Simulation summary

In the lab, unstrained CuNbO3 (C2/m) shows a smallest direct gap of 2.09 eV (powder, diffuse reflectance).
Q: What does TASK give for monoclinic CuNbO3 [C2/m, No. 12] (+1.5% uniaxial deformation along [001])?
A: The computed min. direct gap is 1.412 eV.

Q: What does LDA give for tetragonal CH4N2Se [P-42_1m, No. 113]?
A: The computed min. direct gap is 3.415 eV.

Q: What does r2SCANh give for tetragonal Li2BaNb2O7 [I4/mmm, No. 139]?
A: The computed min. direct gap is 3.196 eV.

Measurements on SrNb2O6 (P21/c) find a band gap of 4.18 eV (powder, UV-vis diffuse reflectance absorption edge).
Task: estimate the PBEsol result for orthorhombic strontium metaniobate [Pmma, No. 51].
Answer: computed min. direct gap 2.492 eV

Task: estimate the r2SCAN result for triclinic Ba2Cu2Cd2Te5 [P1, No. 1] (P = 1.5 GPa).
Answer: computed min. direct gap 1.316 eV

Q: What does r2SCAN50 give for triclinic C10H12O8 [P-1, No. 2]?
A: The computed min. direct gap is 7.832 eV.

When SiO2 (P42/mnm) is measured, the optical gap is 8.75 eV (single crystal, 290 K, optical absorption threshold).
Q: What does DD-PBE0 give for tetragonal silicon dioxide [I4_1/amd, No. 141]?
A: The computed min. direct gap is 10.92 eV.

Q: What does revPBE0 give for monoclinic NaLiGaSbS4 [P2/m, No. 10] (at the lattice parameters of NaLiScSbS4)?
A: The computed min. direct gap is 2.412 eV.